DFT results

When Zr2AlB6 (R-3m) is calculated with r²SCAN, the calculated band gap is 0.00 eV. We ran GW (G0W0@r2SCAN) on MgCdZnSe3 (R3m, no. 160) (on the lattice of MgCdZnS3) and found that its calculated band gap is 2.86 eV. When IrPdO4 (Cmmm) is calculated with LDA+SOC, the calculated band gap is 0.00 eV. When SrAg2Sn2 (I4/mmm, no. 139) is calculated with r2SCAN+SOC, the calculated band gap is 0.00 eV. We ran evGW0@r2SCAN on CuCoS2 (P2_1/m, no. 11) and found that its calculated band gap is 1.24 eV. We ran GGA-PBEsol on Sr2SbH (P4/nmm, no. 129) (on the lattice of Ca2SbH) and found that its calculated band gap is 0.64 eV. In experiments on unstrained PbSe0.5Te0.5 (alloy, Fm-3m), the band gap is 0.3 eV (300 K, optical gap). When Pb2SeTe (P4/nmm) (+1.6% biaxial strain in the (001) plane) is calculated with GGA-PBEsol, the calculated band gap is 0.38 eV. We ran vdW-DF-cx on YScIn2N4 (R3m, no. 160) (-1% uniaxial strain along [0001]) and found that its calculated band gap is 1.15 eV. When CuGa3As2Te2 (P-4m2, no. 115) (+1% biaxial strain in the (110) plane, other dimensions held) is calculated with GGA-PBEsol, the calculated band gap is 0.00 eV. We ran LDA+SOC on rock-salt HfC (Fm-3m) and found that its calculated band gap is 0.00 eV. Measurements on unstrained AgAlO2 (R-3m) find an optical gap of 3.6 eV (powder, diffuse reflectance). When alpha-silver aluminate (+1.6% biaxial strain in the (0001) plane, other dimensions held) is calculated with HSE, the calculated band gap is 2.80 eV. We ran HSE on YInSTe (R3m, no. 160) and found that its calculated band gap is 1.49 eV. We ran HSE on BeCdO2 (Pmc2_1, no. 26) and found that its calculated band gap is 2.77 eV. We ran HISS on Zn3GaAlS6 (R3m) and found that its calculated band gap is 0.84 eV. We ran TPSS on perovskite KZnF3 (Pm-3m) and found that its calculated band gap is 3.95 eV. We ran HSEsol on Ti3Os (Immm, no. 71) and found that its calculated band gap is 0.00 eV.